Calculated properties

According to PET-OMat-S (machine-learned potential), TiMoCoAl (Pmmm) (-3% biaxial strain in the (010) plane) has a V/N of 13.6 Å^3/atom.

At the PET-OMat-S+D3(BJ) (machine-learned potential) level, Ta3NbSe16I2 (F222) (+2% uniaxial strain along [001]) shows a V/N of 25.8 Å^3/atom.

At the DFT (PBE) level, Ta2NbRu3 (P4/mmm) (-1% biaxial strain in the (001) plane) shows a V/N of 15.9 Å^3/atom.

At the PET-OMAD-S (machine-learned potential) level, orthorhombic AgCuAs₂S₂ (No. 31) shows a V/N of 20.7 Å^3/atom.

At the PET-OMat-S (machine-learned potential) level, orthorhombic Ag₅NiSn₂ (No. 59) (-1.6% (100) biaxial strain) shows a V/N of 18.1 Å^3/atom.

At the SevenNet-0 (machine-learned potential) level, monoclinic LuScTa₂O₈ (No. 3) (uniaxial [001] strain of +0.75%) shows a V/N of 12.4 Å^3/atom.

According to DFT (PBEsol), rhombohedral Si₂VMo₂N₅ (No. 160) (uniaxial [0001] strain of +1.5%) has a V/N of 8.8 Å^3/atom.

According to EAM (force field), aluminum (Al) has a V/N of 16.6 Å^3/atom. Experiment gives it a volume of 16.41 Å³/atom (diffraction).

At the PET-OMat-S (machine-learned potential) level, AlInN2 (R-3m) shows a V/N of 10.7 Å^3/atom.

At the GFN1-xTB (tight binding) level, wurtzite boron phosphide (-2% (0001) biaxial strain) shows a V/N of 11.6 Å^3/atom. In experiments on unstrained BP (F-43m), the volume is 11.77 Å³/atom (diffraction).

At the PET-MAD-S 1.6 (machine-learned potential) level, hexagonal YSc (No. 187) (uniaxial [0001] strain of +0.75%) shows a V/N of 29.4 Å^3/atom.

At the RPBE level, high tridymite (silica) (uniaxial [0001] strain of +1.6%) shows a V/N of 17.9 Å^3/atom. Experiment gives unstrained SiO2 (P63/mmc) a volume of 15.23 Å³/atom (diffraction).

According to DFT-LDA, monoclinic Na₂H₂OSe (No. 6) has a V/N of 14.5 Å^3/atom.

According to TPSS, trigonal Ga₂AlAs₂Sb (No. 156) has a V/N of 25.3 Å^3/atom.

At the DFT (PBEsol) level, gallium nitride (GaN) shows a V/N of 11.5 Å^3/atom. As measured, GaN (P63mc) has a volume of 11.52 Å³/atom (diffraction).

At the r2SCAN meta-GGA level, Si4C3Ge (Amm2) shows a V/N of 12.6 Å^3/atom.